DFT results

ordered GaSe0.875S0.125 [P1, no. 1], neutral vacancy on the Ga sublattice (V_Ga) (site 7 of 8), 32-atom cell, from the pure elements / PET-OMat-S+D3(BJ) (machine-learned potential) / formation energy: 2.18 eV
Nb2SrBaO6 [I4/mmm, no. 139], H substitutional on O (H_O), 1 in 18 / PBE / substitution energy: 5.19 eV
Ta6C5Si [C2/m] / PBE / formation energy: -0.35 eV/atom
Bi2Cu3 [P-3m1, no. 164], atomically thin sheet, 2 layers / PBE+D3(BJ) / cleavage energy: 0.83 J/m2
monoclinic CoGe [C2/m], (100) surface, 11.6 Å film / PBE / work function: 4.47 eV
tungsten(VI) oxide [Pm-3m, no. 221] / PBE / lattice constant a: 3.826 Å / density: 6.873 g/cm³ / mean distance to the nearest neighbour: 1.913 Å / mean distance from W to its 6 nearest neighbours: 1.913 Å [experimental value: a = 3.772 Å (powder); WO3 (monoclinic, P21/c): density 7.2 g/cm³]
Al2NP (11-20) surface [P3m1, no. 156], 3.5 Å film / LAK (remark: doubtful: it includes the strain energy of another functional's geometry) / surface energy: 0.37 J/m2
Al2AsN [P4/mmm] / r²SCAN+rVV10 / volume: 13.5 Å³/atom
AuPt [P4/mmm, no. 123] / PW91 (remark: doubtful) / density of states within about 0.4 eV of the Fermi level: 0.787 states/eV per atom
baddeleyite-type TaNO (0 1 0) surface, 5.1 Å film / r²SCAN+D3(BJ)-ATM / surface energy: 3.53 J/m2
rhombohedral graphite (carbon) [R-3m, no. 166], neutral O interstitial (O_i), 32-atom cell, from the pure elements / LDA (remark: doubtful: it includes the strain energy of another functional's geometry) / formation energy: 1.93 eV
ordered Zr0.5Ti0.5O2 (1 1 0) surface [C2/m, no. 12], 7.4 Å film / r2SCAN / ionization potential: 7.39 eV
hcp rhodium metal (11-20) surface [P6_3/mmc, no. 194], 6.8 Å film / PBEsol / work function: 4.68 eV [experimental value: Rh (Fm-3m): work function 4.98 eV (thermionic emission)]
orthorhombic magnesium silicon nitride / PBE+D3 (remark: doubtful: it includes the strain energy of another functional's geometry) / formation energy: -1.28 eV/atom
InLu3Ga4O12 [R3, no. 146] / r2SCAN (remark: doubtful) / hole mass (harmonic mean over directions): 3.107 m_e
ordered ZrS0.5Se1.5 [Cm, no. 8] / revTPSS (remark: doubtful) / electron effective mass: 0.51 m_e
potassium phosphide (10-10) surface [P6_3/mmc, no. 194], 9.9 Å film / PBE / surface energy: 0.37 J/m2
RuHfSr2O6 [I4/m, no. 87], Pb substitutional on Sr (Pb_Sr), 1 in 6 / PBEsol / largest spin moment on one atom: 1.058 μB
BiCdO2Cl [P2_1/m, no. 11], atomically thin sheet, 2 layers / PBE+D3(BJ) / cleavage energy: 0.84 J/m2
ordered NbS1.5Te0.5 [Pmn2_1, no. 31], atomically thin sheet, 3 layers / PBE+D3(BJ) (remark: doubtful) / work function: 5.73 eV
NaLiCl2 [P4/mmm], (110) surface, 5.4 Å film / PBE (remark: doubtful: it includes the strain energy of another functional's geometry) / surface energy: 0.09 J/m2
Ge5Si [P3m1, no. 156], In substitutional on Si (In_Si), 1 in 4 / MACE-MPA-0+D3(BJ) (machine-learned potential) / substitution energy: 0.69 eV
calcium zirconate [I4/mcm, no. 140] / PBEsol / volume: 13.0 Å³/atom [experimental value: CaZrO3 (Pm-3m): volume 12.99 Å³/atom (diffraction)]
Sn2Ge2Te3Se [Cm, no. 8] / PET-OMat-S (machine-learned potential) / transverse speed of sound in a polycrystal: 1.682 km/s / elastic Debye temperature: 178.3 K
FePd [R-3m], (11-20) surface, 9.5 Å film / PBE / surface energy: 1.64 J/m2
ZrGa2-type Al2Ti (0 1 0) surface, 12.2 Å film / r2SCAN / density of states within about 0.2 eV of the Fermi level: 0.448 states/eV per atom
Cu [Fm-3m], neutral Cu vacancy, 27-atom cell / AM05 / density of states within about 0.4 eV of the Fermi level: 0.269 states/eV per atom
GeSi5 [Imm2], (100) surface, 3.9 Å film, hydrogen-capped / SCAN (remark: doubtful: it includes the strain energy of another functional's geometry) / surface energy relative to the bulk and H2 molecules: 0.147 J/m²
FeB4 [Pnnm], (010) surface, 5.3 Å film / PBEsol / spin polarisation near the Fermi level: -28.31 %
NaNbO3 [R3c], (11-20) surface, 8.2 Å film / PBEsol (remark: doubtful) / distance between the film's outermost nuclei: 8.711 Å / shortest distance between two atoms: 1.755 Å
GaBP2 (11-20) surface [P3m1, no. 156], 5.2 Å film / LDA / electron affinity: 5.41 eV
Nb2Ti3C2N3 [Imm2, no. 44] / PBE / density of states within about 0.4 eV of the Fermi level: 0.405 states/eV per atom